Calculated properties

compound & space group & system & functional & calculated energy band gap [eV] & experiment \\
\hline
monoclinic silver carbonate & - & - & HSE06 hybrid DFT & 1.88 & band gap = 2.5 eV (monoclinic) \\
BeHSbSr & P3m1, No. 156 & - & G0W0 with spin-orbit coupling & 2.16 & - \\
ZnBeTe2 & R3m & - & HSEsol & 2.45 & - \\
cadmium metaarsenate (CdAs$_{2}$O$_{6}$) & P-31m, No. 162 & - & r2SCAN+rVV10 & 3.08 & - \\
BiCa$_{3}$I$_{3}$ & P2$_{1}$/m, No. 11 & - & r2SCAN+rVV10 & 1.41 & - \\
In$_2$GaAlTe$_4$ & No. 121 & - & HSE06 hybrid DFT & 0.17 & - \\
BeMg$_{2}$Te$_{4}$Zn & Pmn2$_{1}$, No. 31 & - & HSE06 hybrid DFT & 2.85 & - \\
cubic BaSnO3 & Pm-3m & - & HSE06 hybrid DFT & 2.64 & band gap = 3.0 eV (perovskite, approximate) \\
Cs$_{3}$IrLaO$_{6}$ & R-3c, No. 167 & - & DFT (PBEsol) & 0.46 & - \\
indium monosulfide (InS) & R3m, No. 160 & - & HSE06 hybrid DFT & 1.66 & InS (Pnnm): band gap = 1.9 eV (single crystal, 300 K, optical measurements) \\
Ba$_{2}$O$_{6}$ThZr & P2$_{1}$/c, No. 14 & - & r2SCAN meta-GGA & 4.45 & - \\
molybdenum(III) oxide (Mo$_{2}$O$_{3}$) & R-3c, No. 167 & - & r2SCANh & 0.19 & - \\
Cs$_{2}$GeO$_{4}$Pd & P4$_{2}$/m, No. 84 & - & HSE06 hybrid DFT & 1.85 & - \\
HZn$_{12}$Zr$_{4}$ & C2/m, No. 12 & - & r2SCAN meta-GGA & 0.00 & - \\
Lu2Mg2Rh3Te8 & R-3m & - & rev-vdW-DF2 & 0.00 & - \\
BaF$_{6}$Pb$_{2}$ & I4/mmm, No. 139 & - & HSE06 hybrid DFT & 5.48 & - \\
Al$_{2}$B$_{2}$HN$_{2}$O$_{10}$PSi$_{2}$ & P1, No. 1 & - & evGW0 & 6.37 & - \\
H$_{2}$O$_{6}$Sc$_{4}$Se & R-3m, No. 166 & - & G0W0 with spin-orbit coupling & 2.83 & - \\
In$_{7}$N$_{8}$Tl & P3m1, No. 156 & - & HSE06 hybrid DFT & 0.43 & - \\
PdS$_{8}$W$_{4}$ & P6$_{3}$mc, No. 186 & - & HSE06 hybrid DFT & 1.13 & - \\
spinel magnesium indium selenide & - & - & DD-r2SCANH with spin-orbit coupling & 2.18 & - \\
AcSe2 & P21/c & start: r²SCAN & GW (G0W0@r2SCAN) & 1.37 & - \\
GdHf3Ti7PO24 & P1 & - & HSE06 hybrid DFT & 4.73 & - \\
Ba$_{2}$Be$_{2}$HfO$_{6}$ & R-3m, No. 166 & - & r2SCAN meta-GGA & 5.29 & - \\
CdO$_{3}$Ra$_{2}$ & Pnma, No. 62 & - & HSE06 hybrid DFT & 2.96 & - \\
AlMg$_{6}$SbTe$_{7}$Zn & Pm, No. 6 & - & HSE06 hybrid DFT & 2.64 & - \\
AgNa$_{7}$Te$_{4}$ & P-43m, No. 215 & - & r2SCAN+rVV10 & 2.07 & - \\
S$_{4}$SiV$_{2}$ & Pnma, No. 62 & - & HSE06 hybrid DFT & 2.70 & - \\
Hf$_{10}$O$_{21}$Sn & P-1, No. 2 & - & r2SCAN meta-GGA & 3.13 & - \\
spinel CoCr2O4 & Fd-3m & - & HSE06 hybrid DFT & 3.90 & band gap = 2.5 eV (single crystal, 10 K, optical conductivity onset from reflectivity) \\
GaS$_{2}$ & P-1, No. 2 & - & HSE06 hybrid DFT & 2.17 & - \\
Mn16TeSe15 & I-43m & - & HSE06 hybrid DFT & 2.97 & - \\